When YSc2N3 in I4/mmm (+2.4% biaxial strain in the (001) plane, other dimensions held) is calculated with DFT (PBEsol) (remark: without LO-TO splitting), the ω_max(Γ) is 579 1/cm. We ran MACE-MPA-0 (machine-learned potential) on Ti4VN5 in R-3m (+2.25% biaxial strain in the (11-20) plane) and found that its cell volume per atom is 9.6 Å3/atom. We ran WC on MnSeO4 in Cmcm (treated as non-magnetic) (remark: doubtful: it includes the strain energy of another functional's geometry) and found that its energy relative to the FM-initialized state is -492.8 meV per Mn atom. We ran DFT (PBEsol) on Nb2HfN3 in P-3m1 and found that its density of states within about 0.2 eV of the Fermi energy is 0.407 states/eV per atom. When CoFe in C2/m (+4.5% uniaxial strain along [010]) is calculated with DFT (PBE), the lattice parameter a is 4.881 angstrom, the b-axis lattice constant is 8.361 angstrom, the lattice constant c is 4.877 angstrom, the ρ is 8.193 g/cc, the mean NN distance is 2.433 angstrom and the shortest Co–X distance (X in the first shell) is 2.423 angstrom. In experiments on unstrained CoFe (phase not stated), the density is 8031 kg/m³, or 8.031 g/cm³. We ran DFT (PBEsol) on SrSi2-type BaSi2 and found that its aggregate compressional wave velocity V_P is 4.913 km s⁻¹, its polycrystalline shear wave velocity is 2.847 km s⁻¹ and its Debye temperature from elastic constants is 323.1 K. As measured, BaSi2 (Pnma) has a longitudinal speed of sound of 4.1 km/s (measured sound velocity) and a Debye temperature of 260 K. When WSnLi2O6 in P4/m (pressurized to 10 GPa) is calculated with DFT (PBEsol), the lattice parameter a is 5.255 angstrom, the lattice constant c is 3.838 angstrom, the ρ is 6.462 g/cc, the mean NN distance is 1.971 angstrom, the shortest W–X distance (X in the first shell) is 1.876 angstrom and the longest W bond length in the first coordination shell is 1.919 angstrom. When La5Bi3 in P63/mcm is calculated with revPBE, the theoretical E_gap is 0.00 eV. We ran DFT (PBE) on Sc3AlB2N6 in Cm and found that its cell volume per atom is 12.7 Å3/atom. When Ga4Fe2WNbGe4 in I-42m is calculated with MACE-MPA-0 (machine-learned potential) (remark: not the ground state), the frequency of the lowest Γ-point optical mode (negative values denote imaginary frequencies) is -40.14 1/cm. We ran DFT (PBE) on WHfO5 in I4mm and found that its CBM effective mass is 0.47 m0. We ran GFN1-xTB (tight binding) on AlGaAs2 in R3m ((0001)-plane biaxial strain: -1.6%) and found that its cell volume per atom is 22.3 Å3/atom. We ran HSE06@PBE on a two-dimensional crystal of GaAl2In3Se6 (uniaxial strain ε_xx = +2.25%, x ∥ shortest lattice vector) and found that its theoretical E_gap is 2.20 eV. We ran HSE06@PBE on a sheet of SnPtS4 (-1% biaxial strain in its plane) and found that its ionization potential (IP) is 6.68 eV. We ran rSCAN on Sn3SO6 in Cmcm (pressurized to 2 GPa) (remark: doubtful) and found that its CBM effective mass is 1.26 m0. When LuYO3 in P3m1 is calculated with DFT (PBEsol), the arithmetic mean of the Voigt and Reuss shear moduli is 50.11 GPa, the E_VRH is 136.1 GPa, the elastic constant C11 is 272.3 GPa, the elastic constant C12 is 159.7 GPa and the elastic constant C13 is 106.2 GPa. We ran DFT (PBEsol) on Lu2F3Cl3 in P-6m2 and found that its lattice parameter a is 4.341 angstrom, its lattice constant c is 7.698 angstrom and its ρ is 6.786 g/cc. When ZnMgO2 in Cm is calculated with DFT (PBEsol), the frequency of the lowest Γ-point optical mode (negative values denote imaginary frequencies) is 105.5 1/cm, the ε_∞ (isotropic average) is 3.744 and the direction-averaged n(0) is 1.935. When Ni2IrSi6 in I4/mmm (pressurized to 4.5 GPa) is calculated with PET-OMAD-S (machine-learned potential), the cell volume per atom is 13.4 Å3/atom. We ran DFT (PBEsol) on MoVN2 in P-6m2 ((0001)-plane biaxial strain: -1.5%) and found that its density of states within about 0.2 eV of the Fermi energy is 0.478 states/eV per atom, its energy relative to the unstrained structure is 9.302 meV per atom and its average in-plane stress (tensile positive) is -11.11 GPa. When NiO in R-3m ((0001)-plane biaxial strain: +2%) is calculated with DFT (PBEsol), the net magnetic moment μ is 0.00 μB/atom. We ran PBE+D3 on B2 LaMg in Pm-3m and found that its density of states within about 0.2 eV of the Fermi energy is 1.014 states/eV per atom and its mean Fermi speed is 3.731 10⁵ m/s. When FeMn in P4/nmm ((001)-plane biaxial strain: +0.75%) is calculated with DFT-LDA, the net magnetic moment μ is 1.44 μB/atom. When IrO2 in P42/mnm (-3% uniaxial strain along [110]) is calculated with r2SCAN meta-GGA, the lattice parameter a is 4.422 angstrom, the lattice constant c is 3.192 angstrom, the ρ is 11.94 g/cc, the mean NN distance is 1.941 angstrom, the shortest Ir–X distance (X in the first shell) is 1.913 angstrom and the longest Ir bond length in the first coordination shell is 2.002 angstrom. When unstrained IrO2 (P42/mnm) is measured, the density is 11.7 g/cm³. When unstrained IrO2 (rutile, P42/mnm) is measured, a = 4.51, c = 3.15 Å. When AlW2C in P6_3/mmc is calculated with r2SCAN meta-GGA, the density of states within about 0.2 eV of the Fermi energy is 0.614 states/eV per atom. When PdYGe in F-43m is calculated with DFT (PBE), the heat of formation is -0.77 eV/atom. When a two-dimensional crystal of Nb2CO2 (strained -2% along both in-plane axes) is calculated with DFT (PBE), the density of states within about 0.2 eV of the Fermi energy is 0.213 states/eV per atom, the energy relative to the unstrained structure is 16.67 meV per atom and the average in-plane stress σ_2D (+ tensile, − compressive) is -8.098 N/m. We ran CHGNet 0.3.0 (machine-learned potential) on Mn in Im-3m (remark: not the ground state) and found that its cell volume per atom is 10.9 Å3/atom. Measurements on Mn (I-43m) find a volume of 12.20 Å³/atom (diffraction). We ran DFT (PBEsol) on Zn3O2S in Imm2 (pressurized to 12 GPa) (remark: doubtful) and found that its harmonic average of the effective mass of holes over crystal directions is 0.338 m0. We ran PET-OMat-S (machine-learned potential) on TiWIn6 in C2/m (remark: without LO-TO splitting) and found that its ω_max(Γ) is 176 1/cm. We ran DFT (PBEsol) on a two-dimensional crystal of PtNiO4 (strained +2% along both in-plane axes) and found that its theoretical E_g (direct) is 0.603 eV. We ran WC on TiZrSi2 in Pmm2 (pressurized to 10 GPa) (remark: doubtful) and found that its mean Fermi speed is 4.882 10⁵ m/s.